Computed values

B3LYP predicts that Y2Sc3AlN6 [C2/m, no. 12] has a calculated VBM–CBM gap of 1.69 eV. DFT-PBEsol gives Al2S3 [R-3c, no. 167] a calculated VBM–CBM gap of 2.38 eV. Experimentally, Al2S3 (P61) has a band gap of 4.1 eV. PBEsol+D3 gives a sheet of In5GaTe3Se3 [Cm] (1 layer) a calculated VBM–CBM gap of 1.44 eV. HSEsol gives AlCu2InO4 [P-3m1, no. 164] a calculated VBM–CBM gap of 1.92 eV. HSE06@PBE predicts that the (100) surface of SiGeO4 [P-421m] (6.5 Å film) has a calculated VBM–CBM gap of 4.67 eV. HSE06@PBE gives a thin (110)-oriented layer of NaI (≈11 Å thick, Na → Ag substitution at the outermost Na sites) a calculated VBM–CBM gap of 2.82 eV. HSE06@PBE gives guanajuatite (Bi2Se3) a calculated VBM–CBM gap of 1.52 eV. When Bi2Se3 (tetradymite, R-3m) is measured, the band gap is 0.27 eV (298 K). DFT (LDA) gives the GaAlN2 (11-20) surface [R-3m, no. 166] (8.8 Å thick film) a calculated VBM–CBM gap of 0.47 eV. HSEsol predicts that a thin (101)-oriented layer of RbInTe2 (≈8 Å thick, Rb → Cs substitution at the outermost Rb sites) has a calculated VBM–CBM gap of 2.04 eV. GLLB-SC gives GeSe2 [Ibam, no. 72] a calculated VBM–CBM gap of 1.43 eV. Experimentally, GeSe2 (amorphous) has an optical gap of 2.25 eV. HSE06@PBE predicts that the GeSi3 (11-20) surface [R3m, no. 160] (H-capped slab of thickness 5.9 Å) has a calculated VBM–CBM gap of 2.15 eV. HSE06@PBE gives a sheet of 3R-WS2 [R3m] (1 layer) a calculated VBM–CBM gap of 2.46 eV. As measured, WS2 (R3m) has an optical gap of 1.95 eV (film, 1 layer, 295 K, micro-photoluminescence peak).